Q: What does r2SCAN give for a neutral scandium vacancy (next to 1 As and 5 Te) in Sc3AsTe3 [P21/m, no. 11] (28-atom cell)?
A: The mean outward NN displacement Δr around the defect is -0.045 Å and the largest displacement of a host atom is 0.130 Å.

Task: estimate the HSE12s result for Ba2AgO4(001) surface [I4/mmm, no. 139] (19.3 Å film).
Answer: calculated VBM–CBM gap 0.00 eV

Q: What does PBEsol give for Mg3Ge2(100) surface [P43212, no. 96] (10.6 Å film)?
A: The γ_surf is 0.71 J/m².

Task: estimate the HISS result for a nanosheet of vanadyl dibromide [Immm, no. 71] (1 layer).
Answer: calculated VBM–CBM gap 1.53 eV

Task: estimate the HSE06 result for ZnS [P3m1].
Answer: calculated max. energy gap near E_F 3.427 eV and calculated E_gap (HOMO-LUMO) 3.427 eV
As measured, ZnS (zinc blende, F-43m) has a band gap of 3.68 eV (direct, bulk).

Q: What does HSE06 give for InAl2P3 [R3, no. 146]?
A: The cell length a is 13.72 Å and the c is 19.53 Å.

Task: estimate the r2SCAN result for rhombohedral neodymium oxide fluoride(0001) surface [R-3m, no. 166] (6.5 Å film).
Answer: largest local magnetic moment (spin contribution) 2.918 Bohr magnetons

Q: What does BEEF-vdW give for Cd substituting for V in A15 V3Pd [Pm-3n] (1 in 24)?
A: The D(E) averaged from about 0.4 eV below to about 0.4 eV above E_F is 1.264 states/eV per atom.

Task: estimate the HSE03 result for MgCuAs(11-20) surface [P3m1, no. 156] (8.2 Å film) (remark: doubtful: it includes the strain energy of another functional's geometry).
Answer: γ_surf 0.78 J/m²

Q: What does HSE06 give for MgCdZn4O6(100) surface [C2/m, no. 12] (19.5 Å film) (remark: doubtful: the run may have ended in a false, metastable or unconverged electronic or spin state)?
A: The E_vac − E_VBM is 6.21 eV.

Q: What does r2SCAN give for a silicon substitutional on gallium (4-fold site) in Ba2CuGa3Ge4 [C222, no. 21] (1 in 9)?
A: The c is 10.12 Å, the average bond length at the dopant site (4 nearest neighbors) is 2.592 Å and the lattice volume change on a per-atom basis is -0.087 %.

Task: estimate the SCAN+rVV10 result for BaPt2GeBi [P21/m, no. 11].
Answer: D(E) averaged from about 0.2 eV below to about 0.2 eV above E_F 0.357 states/eV per atom

Q: What does PBEsol give for a neutral silicon vacancy (next to 5 Si, 1 V and 4 W) in VW4Si10 [Fmmm, no. 69] (45-atom cell, from the pure elements)?
A: The formation enthalpy is 3.03 eV.

Q: What does HSE06 give for a film with its surfaces parallel to the (100) planes of Ca2Pd2Bi (about 8 Å thick (on the ordered crystal's own axes), with Ba for the outermost Ca)?
A: The work function φ is 1.94 eV.

Q: What does HSE06 give for Nb substituting for Ti (site 2 of 2) in Ti4GaC2As [P-6m2] (1 in 16)?
A: The D(E) averaged from about 0.4 eV below to about 0.4 eV above E_F is 0.357 states/eV per atom.

Q: What does PBEsol give for SrRh2Sn2 [P4/nmm, no. 129]?
A: The calculated VBM–CBM gap is 0.00 eV.

Task: estimate the PET-OMat-S (machine-learned potential) result for SrPdNiGa5(010) surface [Imm2, no. 44] (10.7 Å film).
Answer: γ_surf 0.83 J/m²

Q: What does r2SCAN give for Nb14WZn [P4/mmm, no. 123]?
A: The cell length a is 6.559 Å and the c is 6.572 Å.

Q: What does PBEsol give for CuIn6Sb2(10-10) surface [P-62m, no. 189] (6.8 Å film)?
A: The D(E) averaged from about 0.2 eV below to about 0.2 eV above E_F is 0.477 states/eV per atom.

Q: What does PBEsol give for a neutral Se vacancy in KAuSe2 [P4/mbm] (32-atom cell, from the pure elements)?
A: The formation enthalpy is 1.53 eV.

Task: estimate the PBEsol result for Ba4AgIn [P4/mmm, no. 123].
Answer: elastic constant C33 20.59 GPa, elastic constant C44 9.07 GPa, Poisson's ratio (Voigt–Reuss–Hill average) 0.250, polycrystalline P-wave velocity 2.380 km/s, polycrystalline shear wave velocity 1.374 km/s and Θ_D (elastic) 130.1 K

Q: What does PBEsol give for neutral interstitial copper in Zr2Cu2Si2AsP [P4mm, no. 99] (32-atom cell, from the pure elements)?
A: The formation enthalpy is 1.31 eV.

Task: estimate the PBEsol result for LiZrCu3Au [R3m] (remark: doubtful: the cell and its end members may not have kept one structure).
Answer: mixing energy relative to LiZrCu4 and LiZrAu4 in the F-43m structure -52.45 meV atom⁻¹

Q: What does PBEsol give for Ba3Sr3Sn2Te8 [Pm, no. 6]?
A: The formation energy per atom is -1.35 eV atom⁻¹.

Task: estimate the HSE06+D3(BJ) result for a tellurium substitutional on selenium (next to 2 Al and 1 As) in AlAsSe3 [C2/m, no. 12] (1 in 18) (remark: doubtful: it includes the strain energy of another functional's geometry).
Answer: ΔE_sub 0.85 eV

Q: What does HSE06 give for V substituting for Nb in NbRh [P4/mmm] (1 in 16)?
A: The D(E) averaged from about 0.4 eV below to about 0.4 eV above E_F is 0.652 states/eV per atom.

Task: estimate the HSE06 result for Ag2CdGeSeTe3 [Cm, no. 8].
Answer: calculated VBM–CBM gap 0.57 eV

Q: What does HSE06 give for Gd substituting for Ba (site 1 of 3) in Ba5Ta4O15 [P-3m1] (1 in 5) (remark: doubtful: the k-mesh, or the interpolation on it, may be too coarse)?
A: The calculated max. energy gap near E_F is 4.267 eV and the net μ_spin per cell is 7 Bohr magnetons.
As measured, undoped Ba5Ta4O15 (layered perovskite type, P-3m1) has a band gap of 3.9 eV (powder).

Q: What does HSEsol give for Li2PdBr6 [P-31m, no. 162]?
A: The calculated direct band gap is 2.278 eV.

Task: estimate the HSE06+D3(BJ) result for a tellurium substitutional on selenium (site 4 of 5) in Mo3VS3Se5 [P3m1, no. 156] (1 in 15).
Answer: D(E) averaged from about 0.4 eV below to about 0.4 eV above E_F 0.123 states/eV per atom, spin polarization near the Fermi level 18.51 %, net μ_spin per cell 3.178 Bohr magnetons and largest local magnetic moment (spin contribution) 1.187 Bohr magnetons

Q: What does r2SCAN give for a carbon substitutional on nitrogen (next to 3 Nb and 3 Ta) in TaNbVN3 [P3m1, no. 156] (16.7% C)?
A: The cell length a is 2.907 Å, the c is 8.392 Å, the average bond length at the dopant site (6 nearest neighbors) is 2.206 Å and the lattice volume change on a per-atom basis is 0.980 %.

Q: What does mBEEF give for lutetium digermanate [C2/m, no. 12]?
A: The mean atomic volume is 13.7 A^3/atom.
Experiment gives Lu2Ge2O7 (P41212) a volume of 12.57 Å³/atom (diffraction).